Calculated properties

- Fe4RhGe (space group P4/mmm): r²SCAN V/N 12.4 A^3/atom
- hexagonal La2O2S (space group P-3m1): r2SCAN+rVV10 V/N 19.7 A^3/atom; vs experiment: volume 19.70 Å³/atom (diffraction)
- NbCoSi (niobium cobalt silicide) (space group Pnma): r²SCAN V/N 13.2 A^3/atom
- intermetallic Ba₅Ag₂ (space group C2/c): r²SCAN V/N 48.1 A^3/atom
- As₃Se₂ (space group R3̄m): r2SCAN+rVV10 V/N 22.4 A^3/atom
- Ge₅Te₆ (space group R3̄m): HSEsol V/N 26.4 A^3/atom
- Hf₄AlSi (hafnium aluminum silicide) (space group I422): r2SCAN+rVV10 V/N 19.2 A^3/atom
- NiPdTe (nickel palladium telluride) (space group Pnma): r2SCAN+rVV10 V/N 16.4 A^3/atom